{"compound": "trigonal Zn₃In₂S₆", "space_group": "P3m1, #156", "method": "RPBE", "formation energy [eV per atom]": -0.59}
{"compound": "cubic Laves phase LaAl2", "space_group": "Fd-3m", "measured": "formation enthalpy -36 kcal/mol, or -0.52 eV/atom (298 K)", "method": "AM05", "formation energy [eV per atom]": -0.50}
{"compound": "orthorhombic CsLu₇S₁₁", "space_group": "Cmce, #64", "method": "HSE", "formation energy [eV per atom]": -2.21}
{"compound": "L21 Pd₂TiSn", "method": "optB88-vdW", "formation energy [eV per atom]": -0.58}
{"compound": "yttrium iron garnet (YIG)", "measured": "formation enthalpy -4980 kJ/mol (cubic garnet, powder, 298 K, oxide melt drop solution calorimetry)", "method": "GGA-PBE", "formation energy [eV per atom]": -2.17}
{"compound": "hexagonal YCo₃B₂", "space_group": "P6/mmm, #191", "method": "GGA-PBE", "formation energy [eV per atom]": -0.49}
{"compound": "L21 Ni₂TiIn", "measured": "formation enthalpy -114 kJ/mol (by high-temperature direct reaction calorimetry)", "method": "r²SCAN", "formation energy [eV per atom]": -0.37}
{"compound": "orthorhombic palladium disulfide", "measured": "formation enthalpy -78 kJ/mol (give or take 0.044, at 298 K)", "method": "HSE", "formation energy [eV per atom]": -0.40}
{"compound": "Ti4O7", "space_group": "P-1", "measured": "formation enthalpy -3389.6 kJ/mol (298 K)", "method": "MACE-MPA-0 (a learned potential that was trained on PBE), at its own relaxed structure and not DFT's", "formation energy [eV per atom]": -2.91}
{"compound": "Cr5Ge3", "space_group": "I4/mcm", "method": "BEEF-vdW, with its ensemble's spread", "formation energy [eV per atom]": 0.04}
{"compound": "Ru2TiGe", "space_group": "Fm-3m", "method": "rev-vdW-DF2", "formation energy [eV per atom]": -0.68}
{"compound": "hexagonal GdRu₂", "space_group": "P6₃/mmc, #194", "measured": "formation enthalpy -65.1 kJ/mol, or -0.2249 eV/atom (powder, direct synthesis calorimetry)", "method": "B3LYP", "formation energy [eV per atom]": -0.37}
{"compound": "antifluorite sodium telluride", "measured": "formation enthalpy -84 kcal/mol (298 K)", "method": "r2SCAN, corrected for spin-orbit coupling", "formation energy [eV per atom]": -1.12}
{"compound": "scheelite-type gadolinium lithium fluoride", "method": "vdW-DF3-opt2", "formation energy [eV per atom]": -3.87}
{"compound": "AlB2-type yttrium diboride", "method": "MS2", "formation energy [eV per atom]": -0.59}
{"compound": "half-Heusler YNiSb", "method": "r2SCAN+rVV10, corrected for spin-orbit coupling", "formation energy [eV per atom]": -0.99}
{"compound": "cubic Ba₂YbTaO₆", "space_group": "Fm3̄m, #225", "method": "PBE+D3", "formation energy [eV per atom]": -3.11}
{"compound": "calcite-type gallium borate", "method": "GGA-PBE", "formation energy [eV per atom]": -2.09}
{"compound": "Ba3MgNb2O9", "space_group": "P-3m1", "method": "r2SCAN+D4", "formation energy [eV per atom]": -3.27}
{"compound": "CaMgSi", "space_group": "Pnma", "method": "r2SCAN0", "formation energy [eV per atom]": -0.51}
{"compound": "spinel tin(IV) nitride", "method": "B3LYP", "formation energy [eV per atom]": 0.42}
{"compound": "rhombohedral Th₃N₄ (thorium(IV) nitride)", "space_group": "R3̄m, #166", "measured": "formation enthalpy -1290 kJ/mol (298 K)", "method": "DFT-LDA", "formation energy [eV per atom]": -1.87}
{"compound": "filled skutterudite LaOs₄Sb₁₂", "method": "r2SCAN, corrected for spin-orbit coupling", "formation energy [eV per atom]": -0.25}
{"compound": "Cr3Si-type triniobium aluminide", "measured": "formation enthalpy -77 kJ/mol (powder, 298 K, Knudsen effusion vapour pressure)", "method": "SCAN", "formation energy [eV per atom]": -0.22}
{"compound": "orthorhombic CsHoZnTe₃", "space_group": "Cmcm, #63", "method": "vdW-DF-cx", "formation energy [eV per atom]": -1.10}
{"compound": "orthorhombic YNiAl₂", "space_group": "Cmcm, #63", "method": "r²SCAN", "formation energy [eV per atom]": -0.68}
{"compound": "rock-salt rubidium iodide", "measured": "formation enthalpy -330 kJ/mol (298 K, thermochemical table)", "method": "HSE", "formation energy [eV per atom]": -1.65}
{"compound": "tetragonal NdB₄ (neodymium tetraboride)", "space_group": "P4/mbm, #127", "measured": "formation enthalpy -266 kJ/mol (give or take 0.016, at 298 K)", "method": "PBE+D3", "formation energy [eV per atom]": -0.60}
{"compound": "Ni2Mo3O8", "space_group": "P63mc", "method": "r²SCAN", "formation energy [eV per atom]": -1.83}
{"compound": "L12 PdCu3", "space_group": "Pm-3m", "method": "revTPSS", "formation energy [eV per atom]": -0.09}
{"compound": "cubic LaTi₂Al₂₀", "space_group": "Fd3̄m, #227", "method": "LAK", "formation energy [eV per atom]": -0.23}
{"compound": "orthorhombic silicon diselenide", "space_group": "Ibam, #72", "measured": "formation enthalpy -180 kJ/mol, or -0.61 eV/atom (298 K, thermochemical tables)", "method": "r2SCAN+rVV10", "formation energy [eV per atom]": -0.49}